Computed values

At the GGA-PBE level, orthorhombic Sr2ZrTiO6 in Amm2 shows a theoretical electronic band gap of 2.82 eV. At the r²SCANh level, tetragonal Sr2TiN2I2 in I4/mmm shows a theoretical lowest direct band-gap energy E_dir of 1.243 eV. At the PET-OMat-S (machine-learned potential) level, Pd4GeSi3 in Pm shows an average volume per atom of 15.5 Å^3/atom. According to GGA-PBEsol, trigonal Al3BN4 in P3m1 has a theoretical electronic band gap of 4.24 eV. At the MACE-MPA-0+D3(BJ) (machine-learned potential) level, monoclinic CuAsBr4 in C2/m shows a lowest q = 0 optical phonon frequency ν_opt (minus sign if imaginary) of -46.22 cm-1. At the GGA-PBEsol level, orthorhombic MoFe in Cmmm shows a magnetization M of 0.00 μB/atom. At the PET-OMat-S (machine-learned potential) level, In2SbAs in P1 shows a heat of formation of -0.16 eV/atom. At the GGA-PBEsol level, ScGaO3 in Cm (remark: without LO-TO splitting) shows a highest-frequency Γ mode without LO–TO splitting of 730 cm-1. According to GGA-PBEsol, monoclinic Zr4S5Se3 in Cm has a calculated density of 4.468 g/cc, a mean nearest-neighbor separation of 2.580 Å, a unit-cell parameter a of 12.65 Å, a b-axis length of 7.460 Å, a lattice parameter c of 7.308 Å and a β (conventional cell) of 124.8 deg. According to SevenNet-l3i5 (machine-learned potential), Ti3Sn in Pm-3m (-1.5% uniaxial strain along [001]) has a strain energy of 0.465 meV atom⁻¹ and a σ_uniaxial (tensile > 0) of -0.528 GPa. At the GGA-PBE level, rhombohedral Sn2C3Si3 in R3m shows a DOS near E_F (about ±0.2 eV) of 0.202 states/eV per atom. At the GGA-PBEsol level, Cd2TeS in P-4m2 shows an average volume per atom of 29.0 Å^3/atom. Measurements on WS2 (single-layer 2H, P63/mmc) find a hole mass of 0.45 m_e (monolayer, doped, 85 K, ARPES). At the PBE+D3(BJ) level, WS2 in P63/mmc (+3% shear strain between [11-20] and [0001]) shows a hole effective mass (harmonic mean over directions) of 0.634 m₀, a strain energy of 1.040 meV atom⁻¹ and a shear component of the stress tensor of 0.618 GPa. According to DFT-LDA, monoclinic Sn4Se5S3 in Cm (under biaxial strain of +2% in the (010) plane) has a theoretical lowest direct band-gap energy E_dir of 0.183 eV. At the GGA-PBE level, monoclinic YInGaN3 in C2/m (at p = 12 GPa) shows a conduction-band effective mass of 0.15 m₀. According to PBE+U, orthorhombic YSc2CrO6 in Cmc2_1 has a unit-cell parameter a of 8.447 Å, a b-axis length of 10.63 Å and a lattice parameter c of 5.341 Å. According to GGA-PBEsol, Ti3InO6 in R3 has a heat of formation of -2.59 eV/atom. At the rev-vdW-DF2 level, hexagonal WReS4 in P-6m2 shows a DOS near E_F (about ±0.2 eV) of 0.628 states/eV per atom. At the GGA-PBE level, trigonal GeSiCSn in P3m1 (at p = 4 GPa) shows an average volume per atom of 18.3 Å^3/atom. At the GGA-PBE level, orthorhombic WTiC in Pna2_1 (under biaxial strain of +0.75% in the (001) plane) shows a DOS near E_F (about ±0.4 eV) of 0.452 states/eV per atom, a strain energy of 2.061 meV atom⁻¹ and a mean biaxial stress (tension positive) of 3.512 GPa. According to PBE+D3, tetragonal K5PH2 in P4/mmm (remark: doubtful) has a conduction-band effective mass of 0.94 m₀. Measurements on BiFeO3 (perovskite) find a saturation moment per atom of 0.01 μB (in a saturating field, 5 K, weak ferromagnetism of canted antiferromagnet, epitaxial film, SQUID magnetometry). At the GGA-PBEsol level, rhombohedral bismuth ferrite in R3m (at p = 4 GPa) shows a magnetization M of 0.53 μB/atom. According to optB88-vdW, trigonal InAl3P2As2 in P3m1 has a conduction-band effective mass of 0.13 m₀. At the GGA-PBE level, monoclinic Mo6Fe11C5 in C2/m shows a theoretical band gap on the k-point mesh, which may exceed the true gap (0 if below 0.1 eV) of 0.00 eV. According to GGA-PBE, orthorhombic TaSi2C2Sn in Imm2 has a DOS near E_F (about ±0.2 eV) of 0.400 states/eV per atom. At the PET-MAD-S 1.6 (machine-learned potential) level, SrBi in Cmcm (remark: doubtful: it relaxed to a cell whose proportions differ from the given one's by over 8%) shows a heat of formation of -0.90 eV/atom. At the GGA-PBEsol level, GePb3C3Sn in P3m1 (at 6 GPa) shows an average volume per atom of 19.2 Å^3/atom. According to GFN1-xTB (tight binding), tetragonal Al5P3As2 in I-4m2 has an elastic tensor component C44 of 45.02 GPa, a Poisson's ratio (Voigt–Reuss–Hill average) of 0.286, an empirical Vickers hardness estimate of 5.192 GPa, a longitudinal wave velocity of the polycrystalline aggregate of 6.266 km s⁻¹, a speed of sound (shear waves, polycrystal) of 3.430 km s⁻¹ and a Θ_D (elastic) of 409.8 K. At the rev-vdW-DF2 level, trigonal CrAsCl in P3m1 (remark: not the ground state) shows a heat of formation of -0.29 eV/atom. Experimentally, MgCl2 (P-3m1) has a volume of 22.68 Å³/atom (diffraction). At the rVV10 level, beta-MgCl2 in P-3m1 shows an average volume per atom of 22.3 Å^3/atom. According to PET-OMat-S (machine-learned potential), CuCoAl in Pmmm has a bulk modulus K of 122 GPa. In experiments on PbSnO3 (Fd-3m), the band gap is 2.8 eV (powder, UV-vis diffuse reflectance). At the HSE06@PBE level, cubic perovskite lead metastannate shows a theoretical lowest direct band-gap energy E_dir of 3.802 eV.